Mo3N2Cl11 (Pca21): theory against experiment

Volume
- calculated, r2SCAN+U+rVV10: 26.02 Å³/atom
- measured: 26.15 Å³/atom (diffraction)